yttrium silver hafnium sulfide (YAgHfS4) [Imma] by r2SCAN => a 7.558 angstrom, unit-cell edge length b 7.887 angstrom, lattice parameter c 11.01 angstrom
lead titanium tin oxide (PbTi2SnO6) [Amm2] by PBEsol => a 3.811 angstrom, unit-cell edge length b 7.603 angstrom, lattice parameter c 9.024 angstrom
Al5P3AsSb [R3m], P-site O (site 2 of 3), site fraction 1/12 by r2SCAN => a 3.975 angstrom, lattice parameter c 48.54 angstrom, relative change in volume per atom -1.772 %
CuTeSe [P213], Se-site P, 12.5% P doping by r2SCAN => a 6.367 angstrom, ⟨d_NN⟩ (dopant site, 4-fold coordination) 2.436 angstrom, relative change in volume per atom -1.393 %
Pt3Cu2Al2 intermetallic [R3m], Pt-site Ag (next to 3 Al, 3 Cu and 6 Pt), 16.7% Ag doping by r2SCAN => a 2.801 angstrom, lattice parameter c 44.16 angstrom, ⟨d_NN⟩ (dopant site, 12-fold coordination) 2.781 angstrom, relative change in volume per atom 1.055 %
Ti10CuSb5 [C2] by r2SCAN => a 11.70 angstrom, unit-cell edge length b 10.47 angstrom, lattice parameter c 5.214 angstrom
In8PAs3Sb4 [Pm] by r2SCAN => a 6.289 angstrom, unit-cell edge length b 4.458 angstrom, lattice parameter c 17.89 angstrom
Al2BaSe2Te2 [Cccm], Se-site Br, site fraction 1/8 by r2SCAN => a 6.572 angstrom, unit-cell edge length b 11.92 angstrom, lattice parameter c 11.88 angstrom, ⟨d_NN⟩ (dopant site, 2-fold coordination) 2.622 angstrom, relative change in volume per atom 0.683 %
tantalum tungsten tin sulfide (TaW2SnS8), two-dimensional crystal by r2SCAN => a 3.311 angstrom, unit-cell edge length b 11.69 angstrom, thickness d from the bottommost to the topmost atom 3.126 angstrom
LiIrSn4 intermetallic [Fmmm] by r2SCAN => a 9.357 angstrom, unit-cell edge length b 9.363 angstrom, lattice parameter c 11.41 angstrom
LiNb3O8 [Cm] by r2SCAN => a 12.98 angstrom, unit-cell edge length b 3.834 angstrom, lattice parameter c 6.750 angstrom
Sn3Ge11Si2 [P3m1] by r2SCAN => a 4.105 angstrom, lattice parameter c 26.99 angstrom
Sc3SiC [Pm-3m], Si-site In, 25% In doping by r2SCAN => a 4.448 angstrom, ⟨d_NN⟩ (dopant site, 12-fold coordination) 3.180 angstrom, relative change in volume per atom 2.039 %
TiW2Mn intermetallic [P4/nmm], Mn-site Mo, 25% Mo doping by r2SCAN => a 4.376 angstrom, lattice parameter c 6.219 angstrom, ⟨d_NN⟩ (dopant site, 8-fold coordination) 2.667 angstrom, relative change in volume per atom 2.085 %
Sc2CoAs [Amm2] by r2SCAN => a 3.886 angstrom, unit-cell edge length b 3.594 angstrom, lattice parameter c 9.922 angstrom, crystallographic density D_x 5.364 g/cm^3, mean nearest-neighbor separation 2.594 angstrom, average nearest-neighbor distance around As (CN = 9) 2.704 angstrom
ThCr2Si2-type Co2NpSi2, Co-site Al, 25% Al doping by PBEsol (remark: not the ground state) => a 3.822 angstrom, lattice parameter c 10.00 angstrom, ⟨d_NN⟩ (dopant site, 4-fold coordination) 2.407 angstrom, relative change in volume per atom 3.774 %
lead tin mercury telluride (Pb3Sn2HgTe6) [Pm], Te-site P (next to 5 Pb and 1 Sn), site fraction 1/12 by r2SCAN (remark: doubtful: the cells may differ in a second way, such as a distortion that only some of them made, so their differences needn't come from the stated change) => a 7.943 angstrom, lattice parameter c 11.01 angstrom
sodium titanium fluoride (Na2TiF6) [P-31m] by r2SCAN => a 5.353 angstrom, lattice parameter c 4.619 angstrom
calcium indium germanide (Ca3In4Ge2) [P31m], In-site Pb (12-fold site), site fraction 1/12 by r2SCAN => a 7.657 angstrom, lattice parameter c 4.546 angstrom, ⟨d_NN⟩ (dopant site, 12-fold coordination) 3.348 angstrom, relative change in volume per atom 1.150 %
hexagonal LaH3O3 by r2SCAN => a 6.552 angstrom, lattice parameter c 3.840 angstrom [experimental value: a = 6.529, c = 3.859 Å (hexagonal, powder XRD)]
RhPt2Zn4 intermetallic [I4/mmm], Zn-site Al, 25% Al doping by r2SCAN => a 5.723 angstrom, lattice parameter c 6.527 angstrom, ⟨d_NN⟩ (dopant site, 12-fold coordination) 2.793 angstrom, relative change in volume per atom 0.273 %
hafnium zirconium carbide (HfZr4C5) [I4/mmm] by r2SCAN => a 3.322 angstrom, lattice parameter c 23.47 angstrom, crystallographic density D_x 7.734 g/cm^3, mean nearest-neighbor separation 2.337 angstrom, shortest interatomic contact 2.325 angstrom
HfV2Ga4 intermetallic [I4/mmm] by r2SCAN => a 6.405 angstrom, lattice parameter c 5.148 angstrom, crystallographic density D_x 8.795 g/cm^3, mean nearest-neighbor separation 2.569 angstrom, shortest interatomic contact 2.523 angstrom [experimental value: a = 6.45, c = 5.2 Å (experimental value quoted from Grin et al.)]
Al4GaP2Sb3 [Cm], Sb-site As (next to 2 Al and 2 Ga), site fraction 1/9 by r2SCAN => a 7.158 angstrom, unit-cell edge length b 20.71 angstrom, lattice parameter c 4.134 angstrom, ⟨d_NN⟩ (dopant site, 4-fold coordination) 2.489 angstrom, relative change in volume per atom -1.591 %